Simulation summary

Ge5S2Se2Te (Cm), neutral selenium vacancy (site 2 of 2), 30-atom cell
functional: DFT (PBEsol)
remark: doubtful: the cells may differ in a second way, such as a distortion that only some of them made, so their differences needn't come from the stated change
mean outward shift of the defect site's first shell of neighbours: -0.191 Å
largest shift of a host atom: 0.550 Å

Ca2GeO4 (Fddd), In substituting for Ge, 1 in 4
functional: r2SCAN+D3(BJ)
net spin moment of the cell: 1 μB
largest spin moment on one atom: 0.194 μB

Ag2K2Te4Zr (C222)
functional: hybrid DFT (HSE06)
computed band gap: 2.00 eV

C5Ti4W4 (R3m), oxygen on the carbon site (site 2 of 3), 1 in 10
functional: DFT (LDA)
density of states within about 0.4 eV of the Fermi level: 0.512 states/eV per atom

ordered Sn0.375Ge0.375Si0.25 (Pm), indium on the tin site (next to 1 Ge, 1 Si and 2 Sn), 1 in 12
functional: DFT (LDA)
remark: doubtful: it includes the strain energy of another functional's geometry
substitution energy: 0.11 eV

HfZrSi4C6 (Cm)
functional: AM05
computed band gap: 0.35 eV

CoNiPd2 (Cmmm), manganese on the nickel site, 1 in 8
functional: PET-OMat-S (machine-learned potential)
substitution energy: -0.61 eV

HfTeH2 (R3m), (11-20) surface, 8.9 Å film
functional: MS0
electron affinity: 3.83 eV

Ba2AuCu (R3m)
functional: DFT (PBEsol)
volume: 36.0 Å³/atom

Ti4BTe2 (I4/m), neutral Te vacancy, 28-atom cell, from the pure elements
functional: PET-OMAD-S (machine-learned potential)
defect formation energy: 3.48 eV

CaLa3Pd12 (P4/mmm), neutral boron interstitial, 32-atom cell
functional: TASK
density of states within about 0.4 eV of the Fermi level: 0.237 states/eV per atom

Ge2PdY2 (P4/mbm), neutral yttrium vacancy, 30-atom cell, from the pure elements
functional: DFT (PBEsol)
defect formation energy: 3.26 eV

V6IrAu (Pm-3), neutral Au vacancy, 32-atom cell
functional: OFR2
density of states within about 0.4 eV of the Fermi level: 1.125 states/eV per atom

CsH6Li2N3 (Cmcm), germanium on the nitrogen site (5-fold site), 1 in 12
functional: TASK
net spin moment of the cell: 0.999 μB
largest spin moment on one atom: 0.398 μB

Cr16CoNi (C2/m)
functional: BEEF-vdW
remark: doubtful: it includes the strain energy of another functional's geometry
energy of formation: 0.11 eV/atom

calcite-type indium borate
functional: DFT (r2SCAN)
lattice constant a: 4.850 Å
lattice constant c: 15.51 Å
density: 5.473 g/cm³
mean distance to the nearest neighbour: 1.538 Å
mean distance from In to its 6 nearest neighbours: 2.174 Å
experimental value: a = 4.818, c = 15.429 Å (X-ray diffraction at ambient conditions)

KTe5Tl (Cm), silicon on the thallium site, 1 in 4
functional: DFT (r2SCAN)
substitution energy: 1.81 eV

AuW (Pm-3m), (1 1 0) surface, 18.1 Å film
functional: DFT (PBEsol)
surface energy: -0.25 J/m2

Al6Cu3Ni (Amm2)
functional: EAM (force field)
remark: doubtful: it relaxed to a cell whose proportions differ from the given one's by over 8%
shear modulus (Hill average): 35.94 GPa
Young's modulus (Hill average): 96.26 GPa
highest zone-centre vibration of the computed cell: 300.8 cm⁻¹
Poisson's ratio (Hill average): 0.339
longitudinal speed of sound in a polycrystal: 5.673 km/s
transverse speed of sound in a polycrystal: 2.799 km/s

O7SrV3 (Pmmn), iron on the vanadium site (10-fold site), 16.7% Fe
functional: WC
remark: doubtful: the moment doesn't fit the electron count, so bands are partly filled on this k-mesh
net spin moment of the cell: 8.564 μB
largest spin moment on one atom: 3.643 μB

AlF6MnTl (P312), chlorine on the fluorine site, 1 in 18
functional: hybrid DFT (HSE06)
substitution energy: 2.28 eV

Be2Hf (P6/mmm)
functional: DFT (PBEsol)
density of states within about 0.4 eV of the Fermi level: 0.575 states/eV per atom

rubidium tin trichloride (RbSnCl3) (P21/m)
functional: OFR2
volume: 31.0 Å³/atom

BaBiPt (P63/mmc)
functional: DFT (r2SCAN)
density of states within about 0.4 eV of the Fermi level: 0.734 states/eV per atom

Cs2KRbSe5Te (Cm)
functional: hybrid DFT (HSE06)
mean distance from Te to its nearest neighbour: 2.539 Å
mean distance from Se to its nearest neighbour: 2.436 Å

SbP5 (P21/m), (001) surface, 16.3 Å film
functional: r2SCAN+SOC
work function: 4.85 eV

Ge2TaTi2 (P4/mbm), (1 0 0) surface, 6.8 Å film
functional: DFT (PBEsol)
surface energy: 2.57 J/m2

SSe2TeZn4 (R3m), (11-20) surface, 8.0 Å film
functional: DFT (PBEsol)
ionization energy: 5.55 eV

Al5HfRh2 (I4/mmm)
functional: DFT (PBEsol)
computed band gap: 0.00 eV

Ba2Cu2S3O (Fmmm)
functional: SevenNet-0 (machine-learned potential)
elastic Debye temperature: 259.2 K

AuCu3Sn4Sr2 (P1)
functional: DFT (r2SCAN)
computed band gap: 0.00 eV

SrSi2 (R-3m)
functional: DFT (r2SCAN)
density of states within about 0.4 eV of the Fermi level: 0.159 states/eV per atom